Calculated properties

| Compound | Symmetry | Case | Method | Remark | Result | lab value |
|---|---|---|---|---|---|---|
| MgSnO2 (magnesium tin oxide) | #11 | uniaxial strain ∥ [010]: +0.5% | PBEsol | - | directional harmonic mean hole mass ⟨1/m_h*⟩⁻¹ 1.206 m_0; energy relative to the unstrained structure 0.002 meV per atom; uniaxial stress σ (positive in tension) 0.201 GPa | - |
| MgTiN2 | P3m1 | at 12 GPa | PBEsol | - | directional harmonic mean hole mass ⟨1/m_h*⟩⁻¹ 0.587 m_0 | - |
| SnSc2Te4 (tin scandium telluride) | #166 | - | r²SCAN+rVV10 | - | directional harmonic mean hole mass ⟨1/m_h*⟩⁻¹ 0.433 m_0 | - |
| ordered In0.5Al1.5O3 | #8 | - | vdW-DF | doubtful | directional harmonic mean hole mass ⟨1/m_h*⟩⁻¹ 4.687 m_0 | - |
| AlB7N8 | #8 | - | r²SCAN+D3(BJ) | doubtful | directional harmonic mean hole mass ⟨1/m_h*⟩⁻¹ 1.069 m_0 | - |
| TiWO5 (titanium tungsten oxide) | #6 | +2% (001) biaxial strain | PBEsol | - | directional harmonic mean hole mass ⟨1/m_h*⟩⁻¹ 2.001 m_0; energy relative to the unstrained structure 12.79 meV per atom; mean in-plane stress σ_∥ (positive = tensile) 8.811 GPa | - |
| ScCu2InO4 | P-3m1 | -2% uniaxial strain along [1-100] | PBE | doubtful | directional harmonic mean hole mass ⟨1/m_h*⟩⁻¹ 1.393 m_0 | - |
| TiSi2O6 | #5 | - | GLLB-SC | - | directional harmonic mean hole mass ⟨1/m_h*⟩⁻¹ 3.367 m_0 | - |
| thortveitite-type indium germanate | #12 | uniaxial strain ∥ [010]: -1% | PBEsol | - | directional harmonic mean hole mass ⟨1/m_h*⟩⁻¹ 1.177 m_0; energy relative to the unstrained structure 0.424 meV per atom; uniaxial stress σ (positive in tension) -0.868 GPa | - |
| AgBP2S6 | - | sheet, +1.5% biaxial strain in its plane | PBEsol+D3 | doubtful: it relaxed to a cell whose proportions differ from the given one's by over 8% | directional harmonic mean hole mass ⟨1/m_h*⟩⁻¹ 0.770 m_0; energy relative to the unstrained structure 3.478 meV per atom; average in-plane stress σ_2D (+ tensile, − compressive) 1.163 N/m | - |
| LuInSi2O7 | C2 | - | PBE | - | directional harmonic mean hole mass ⟨1/m_h*⟩⁻¹ 2.926 m_0 | - |
| Ga3PAs2 | P3m1 | -3% uniaxial strain along [1-100] | PBEsol | - | directional harmonic mean hole mass ⟨1/m_h*⟩⁻¹ 0.141 m_0; energy relative to the unstrained structure 7.824 meV per atom; uniaxial stress σ (positive in tension) -3.721 GPa | - |
| 2H-WS2 | P63/mmc | -0.75% uniaxial strain along [11-20] | rVV10 | - | directional harmonic mean hole mass ⟨1/m_h*⟩⁻¹ 0.689 m_0; energy relative to the unstrained structure 0.735 meV per atom; uniaxial stress σ (positive in tension) -1.640 GPa | WS2 (single layer, P63/mmc): hole mass 0.4 m_e (monolayer, film, 110 K, ARPES) |
| ordered GeS0.75Se1.25 | #5 | -1% (001) biaxial strain | PBE | doubtful | directional harmonic mean hole mass ⟨1/m_h*⟩⁻¹ 1.662 m_0 | - |
| CuBiBr2I2 | P2/m | at 6 GPa | r²SCAN+rVV10 | doubtful | directional harmonic mean hole mass ⟨1/m_h*⟩⁻¹ 0.764 m_0 | - |
| Cs2SeBr3I3 | #160 | - | PBEsol | - | directional harmonic mean hole mass ⟨1/m_h*⟩⁻¹ 1.001 m_0 | - |
| TiSiO4 (titanium orthosilicate) | #44 | - | PBEsol | doubtful | directional harmonic mean hole mass ⟨1/m_h*⟩⁻¹ 1.725 m_0 | - |
| Sc2GeSnO7 | #8 | - | r2SCAN | doubtful | directional harmonic mean hole mass ⟨1/m_h*⟩⁻¹ 2.303 m_0 | - |
| Sr2ZrPbO6 (strontium zirconium lead oxide) | #123 | - | PBE | doubtful | directional harmonic mean hole mass ⟨1/m_h*⟩⁻¹ 0.842 m_0 | - |
| Ca3ZnF8 (calcium zinc fluoride) | #65 | - | PBE | doubtful | directional harmonic mean hole mass ⟨1/m_h*⟩⁻¹ 3.617 m_0 | - |
| Mg2YNbO6 (magnesium yttrium niobium oxide) | #9 | - | PBE | doubtful | directional harmonic mean hole mass ⟨1/m_h*⟩⁻¹ 4.085 m_0 | - |
| YSc2InN4 (yttrium scandium indium nitride) | #10 | +2.4% (001) biaxial strain | r2SCAN | - | directional harmonic mean hole mass ⟨1/m_h*⟩⁻¹ 0.423 m_0; energy relative to the unstrained structure 18.22 meV per atom; mean in-plane stress σ_∥ (positive = tensile) 9.592 GPa | - |
| ScTeCl | - | nanosheet, ε = +2% along the shortest lattice translation, zero transverse strain | r2SCAN | - | directional harmonic mean hole mass ⟨1/m_h*⟩⁻¹ 1.694 m_0; energy relative to the unstrained structure 0.605 meV per atom; uniaxial stress as force per unit width (positive for tension) 0.311 N/m | - |
| Mg3CdZn4O8 | Pm | +3% shear strain between [001] and [010] | PBEsol | doubtful: the differences between the cells may be largely numerical noise or rounding | directional harmonic mean hole mass ⟨1/m_h*⟩⁻¹ 0.729 m_0 | - |